Calculated properties

crystal  space group  system  experiment  functional  remark  result
Pt7Ni  P2/m  -1% biaxial strain in the (001) plane  -  GGA-PBEsol  -  first-shell Ni bond distance (max.) 2.717 angstrom; strain component in the direction normal to (001) 1.050 %
AgInO  Cmme, #67  -  -  SevenNet-l3i5 (machine-learned potential)  doubtful: it relaxed to a cell whose proportions differ from the given one's by over 8%  ΔEf -0.29 eV/atom
ordered In₀.₅Ga₀.₅S  P6̄m2, #187  -  -  SevenNet-l3i5+D3(BJ) (machine-learned potential)  -  ΔEf -0.64 eV/atom
AlCu₃In₅  P3m1, #156  -  -  MACE-MPA-0 (machine-learned potential)  without LO-TO splitting  top zone-centre optical mode 173 1/cm
Ge₃P₄  P6₃/m, #176  -  -  PBE+D3(BJ)  doubtful: it includes the strain energy of another functional's geometry  ΔEf 0.28 eV/atom
AsAuClIn  Pmn2₁, #31  -  -  MACE-MPA-0 (machine-learned potential)  doubtful: it includes the strain energy of another functional's geometry  ΔEf -0.20 eV/atom
Al₂IrRh  P4/mmm, #123  +2% biaxial strain in the (001) plane, other dimensions held  -  DFT-LDA  -  softest optical mode frequency at q = 0 (negative if unstable) 115.5 1/cm
Cu₂FeSnS₄ (copper iron tin sulfide)  I4̄2m, #121  +1.5% uniaxial strain along [110]  unstrained Cu2FeSnS4 (I-42m): volume 19.91 Å³/atom (diffraction)  GGA-PBE  -  volume per atom 20.3 Å³/atom
ordered Hf₀.₇₅Ti₀.₂₅C  Pmmm, #47  +2% biaxial strain in the (001) plane  -  GGA-PBEsol  -  first-shell C bond distance (max.) 2.318 angstrom; strain component in the direction normal to (001) -0.976 %
C₃Hf₃N₈  Imm2, #44  -  -  GGA-PBE  -  density ρ 7.803 g/cm³; mean nearest-neighbor separation 1.562 angstrom; lattice parameter a 5.126 angstrom; unit-cell parameter b 6.655 angstrom; lattice parameter c 8.529 angstrom; first-shell ⟨d⟩ at the C site 1.793 angstrom
AgMg₁₄Sb  P6̄m2, #187  -1% uniaxial strain along [0001]  -  r²SCAN  -  lattice parameter a 6.283 angstrom; lattice parameter c 10.12 angstrom; density ρ 2.735 g/cm³; mean nearest-neighbor separation 3.074 angstrom; shortest bond length from Ag to its first coordination sphere 3.052 angstrom; first-shell Ag bond distance (max.) 3.142 angstrom
orthorhombic palladium monosilicide  -  -1.5% biaxial strain in the (001) plane  unstrained PdSi (Pnma): volume 14.51 Å³/atom (diffraction)  GGA-PBE  -  volume per atom 14.8 Å³/atom